First-principles data

Crystal & Symmetry & System & Method & Remark & Result & observed \\
\hline
trigonal AsCuO₄Zn & P3₁, no. 144 & temperature: 300 & r²SCAN+U & - & maximum directional κ_L at 300 K from the r2SCAN+U phonon Boltzmann transport equation 0.91 W/m·K; orientation-averaged κ_ph at 300 K with all elements monoisotopic (Boltzmann transport, r2SCAN with a Hubbard U correction) 0.81 W/m·K; four-phonon scattering fraction for heat-carrying modes at 300 K from the Boltzmann transport equation with r2SCAN+U 44.4 %; phonon mean free path at 50% cumulative lattice thermal conductivity at 300 K (BTE, r2SCAN+U) 5.4 nm; BTE-calculated LTC along the a axis at 300 K using r2SCAN+U 0.91 W/m·K; b-axis κ_L at 300 K from the phonon BTE with r2SCAN+U 0.91 W/m·K & - \\
(0001) rhombohedral Ca₅RhSm₂ surface & R3̄m, no. 166 & - & r²SCAN & - & surface formation energy 0.46 J/m2 & - \\
tetragonal AgGaSe₄Zn₂ & I4̄, no. 82 & - & r²SCAN & - & decomposition energy ΔE_d (compound minus competing phases) 21 meV atom⁻¹ & - \\
monoclinic AlB₄Cr₄Si & P2/m, no. 10 & - & r²SCAN & - & cell volume per atom 9.0 Å3/atom & - \\
(221) monoclinic ordered Ga₀.₆Al₀.₄As surface & C2, no. 5 & - & r²SCAN & - & surface formation energy 0.78 J/m2 & - \\
monoclinic CuO₆Ta₂ & P2₁/c, no. 14 & temperature: 300 & Boltzmann equation in PET-OMat, on a structure that the potential relaxed and DFT didn't & - & relative coherence contribution to the lattice thermal conductivity at 300 K (BTE, machine-learned potential) 15.81 %; 4ph share of the total scattering rate of heat-carrying phonons at 300 K (phonon BTE with an ML potential) 9.4 %; phonon mean-free-path at a normalised accumulated thermal conductivity of 0.5 at 300 K (Peierls–Boltzmann equation, ML interatomic potential) 13.1 nm; a-axis lattice thermal conductivity at 300 K (BTE, machine-learned potential) 3.51 W/m·K; bb component of the lattice thermal conductivity tensor at 300 K (BTE with MLIP force constants) 3.75 W/m·K; phonon thermal conductivity along the c axis at 300 K from the BTE with an ML potential 3.17 W/m·K & - \\
orthorhombic BiFO & Pbcm, no. 57 & - & HSE06 & - & computed smallest direct band-gap energy E_g,dir 4.40 eV; computed band gap including spin-orbit coupling 3.93 eV & BiFO (P4/nmm): band gap = 3.6 eV (direct), band gap = 3.4 eV \\
rhombohedral Sb₄Te₁₀W₃Zr₃ & R3m, no. 160 & carriers: electrons & HSE06 & - & HSE06 electron effective mass along the lightest direction 0.65 mₑ; HSE06 electron effective mass along the heaviest direction 0.71 mₑ; assured HSE06 electron DOS effective mass 0.85 mₑ; n-type Fermi surface complexity factor N_v*K* from HSE06 3.3; assured electron complexity factor (HSE06) 1.7; minimum vertical separation between the two lowest conduction bands near the CBM (HSE06) 0.08 eV & - \\
monoclinic PdPtSe₃ & P2/c, no. 13 & - & r²SCAN+rVV10 & - & computed energy band gap 0.00 eV & - \\
orthorhombic CrO₄W & Cmmm, no. 65 & - & r²SCANh & - & computed smallest direct band-gap energy E_g,dir 1.74 eV; mass density 7.96 g/cc; decomposition energy ΔE_d (compound minus competing phases) 18 meV atom⁻¹ & - \\
tetragonal O₄TaV & I4₁md, no. 109 & - & Boltzmann equation in r²SCAN+U & - & r2SCAN+U average phonon linewidth-to-frequency ratio at 300 K 1.7 % & - \\
orthorhombic GaNbO₈W₂Zn & Cmc2₁, no. 36 & - & HSE06 & - & computed energy band gap 2.38 eV & - \\
(001) orthorhombic BrH surface & Pnma, no. 62 & - & r²SCAN+D4 & - & surface formation energy 0.10 J/m2 & - \\
(213̄0) hexagonal MoN₃Ta₂ surface & P6̄2m, no. 189 & - & r²SCAN & - & surface formation energy 2.49 J/m2 & - \\
La10O10Se9 & P-1 & temperature: 300 & Boltzmann equation in PET-MAD, on a structure that the potential relaxed and DFT didn't & - & relative coherence contribution to the lattice thermal conductivity at 300 K (BTE, machine-learned potential) 21.41 %; 4ph share of the total scattering rate of heat-carrying phonons at 300 K (phonon BTE with an ML potential) 5.5 %; phonon mean-free-path at a normalised accumulated thermal conductivity of 0.5 at 300 K (Peierls–Boltzmann equation, ML interatomic potential) 12.1 nm; a-axis lattice thermal conductivity at 300 K (BTE, machine-learned potential) 2.12 W/m·K; bb component of the lattice thermal conductivity tensor at 300 K (BTE with MLIP force constants) 2.21 W/m·K; phonon thermal conductivity along the c axis at 300 K from the BTE with an ML potential 1.27 W/m·K & - \\
rhombohedral Au₃Cu₃Se₈Ta₂ & R3m, no. 160 & - & Boltzmann equation in r²SCAN & - & r2SCAN BTE coherent share of κ_lat at 300 K 13.78 %; lattice thermal conductivity anisotropy ratio κ_max/κ_min at 300 K (BTE, r2SCAN) 2.04; lattice thermal conductivity along the least conductive direction at 300 K (BTE, r2SCAN) 0.33 W/m·K; average phonon linewidth-to-frequency ratio at 300 K from the Boltzmann transport equation with r2SCAN 4.70 %; average κ_L at 300 K (BTE, r2SCAN) 0.55 W/m·K & - \\
Re2AgB3 & P-3m1 & gap: HSE06, wavelength: 193, period: 100, width: 30, height: 150 & Meep, on r²SCAN+rVV10 & - & polarization extinction ratio (PER) of the wire grid at 193 nm 24.5 dB; wire-grid polarizer transmittance at 193 nm 30 % & - \\
triclinic CuNa₂O₄Ti & P1̄, no. 2 & - & r²SCAN+U & - & computed smallest direct band-gap energy E_g,dir 2.23 eV & - \\
monoclinic AcLa₂Nb₂O₁₂Ta & Cc, no. 9 & - & HSEsol & - & magnetization M 0.00 μB/atom & - \\
KMgAs & P4/nmm & temperature: 300 & Boltzmann equation in PET-MAD, on a structure that the potential relaxed and DFT didn't & - & average lattice thermal conductivity at 300 K from the Boltzmann transport equation with a machine-learned potential 4.20 W/m·K; lattice contribution to the thermal conductivity at 300 K, maximum over all directions (Boltzmann transport, machine-learnt potential) 5.44 W/m·K; lowest principal lattice thermal conductivity (LTC) at 300 K from a phonon BTE calculation with a machine learning potential (MLP) 1.73 W/m·K; κ_L anisotropy (max/min) at 300 K from the phonon BTE with an ML potential 3.15; direction-averaged LTC in the isotopically pure limit at 300 K (MLP-based phonon BTE) 4.27 W/m·K; mean ratio of phonon linewidth to phonon frequency at 300 K from the Boltzmann equation with MLIP force constants 1.51 % & - \\
tetragonal In₂Mg₆N & P4/mmm, no. 123 & - & r²SCAN & - & magnetization M 0.00 μB/atom & - \\
chalcopyrite BeGeP₂ & - & temperature: 300 & Boltzmann equation in r²SCAN & - & avg. lattice thermal conductivity (LTC) at 300 K with the r2SCAN meta-GGA 67.7 W/m·K; lattice thermal conductivity along the least conductive direction at 300 K (BTE, r2SCAN) 66.60 W/m·K; lattice thermal conductivity anisotropy ratio κ_max/κ_min at 300 K (BTE, r2SCAN) 1.05; average phonon linewidth-to-frequency ratio at 300 K from the Boltzmann transport equation with r2SCAN 0.21 %; r2SCAN BTE coherent share of κ_lat at 300 K 0.37 % & - \\
cubic In₄S₄Sn & Pa3̄, no. 205 & - & HSEsol & - & computed smallest direct band-gap energy E_g,dir 2.18 eV; computed band gap including spin-orbit coupling 2.11 eV; mass density 4.95 g/cc; decomposition energy ΔE_d (compound minus competing phases) -32 meV atom⁻¹ & In4S4Sn (cubic): density = 4.981 g/cm³ (calculated from X-ray cell) \\
tetragonal Li₄MgN₂₀Zr₁₅ & I4/m, no. 87 & - & r²SCAN & - & bulk elastic modulus 230 GPa & - \\
monoclinic Cs₂IRbS₄SiSr & P2₁/c, no. 14 & temperature: 300 & r²SCAN & - & c-axis lattice thermal conductivity at 300 K from the Boltzmann transport equation with r2SCAN 0.30 W/m·K & - \\
rhombohedral GePbTe₂ & R3m, no. 160 & - & HSE06 & - & computed smallest direct band-gap energy E_g,dir 1.24 eV & - \\
monoclinic BaFSe & C2/m, no. 12 & - & r²SCAN & - & cell volume per atom 25.4 Å3/atom & - \\
tetragonal ordered Hg₀.₅Zn₀.₅Te & I4̄2d, no. 122 & - & r²SCAN+rVV10 & - & magnetization M 0.00 μB/atom & - \\
orthorhombic AsGaO₄ & Cmmm, no. 65 & - & r²SCAN, at 300 K with vibrations & - & equilibrium volume at 300 K (r2SCAN + phonons) 9.66 Å3/atom & AsGaO4 (P3121): volume = 13.61 Å³/atom (173 K, diffraction) \\
(331) cubic NiTi₂ surface & Fd3̄m, no. 227 & - & r²SCAN & - & surface formation energy 2.24 J/m2 & - \\
cubic LiRh₃Ru₃Sb₄Sc₄ & P4̄3m, no. 215 & - & r²SCAN+rVV10 & the magnetic order is undecided & magnetization M 0.06 μB/atom & - \\
hexagonal AsSc₂Te & P6₃/mmc, no. 194 & spin-orbit: if heavy & the Boltzmann equation for a metal (on r²SCAN's electron-phonon coupling, with PBEsol's spin-orbit correction) & - & electron-phonon resistivity ρ_e-ph at T = 300 K 26.23 μΩ-cm; lowest principal value of ρ_e-ph at 300 K from r2SCAN with any correction for spin-orbit interaction 18.42 μΩ-cm; r2SCAN electrical resistivity anisotropy ratio (max/min, including any SOC correction) 9.41; electronic mean free path ℓ at T = 300 K from r²SCAN, with any spin–orbit coupling correction included 7.6 nm; Drude relaxation time at 300 K (r2SCAN, with any spin-orbit correction) 17.4 fs; 300 K resistivity of 8-nm-wide square nanowires from r2SCAN, corrected for spin-orbit interaction where applicable 29.7 μΩ-cm & - \\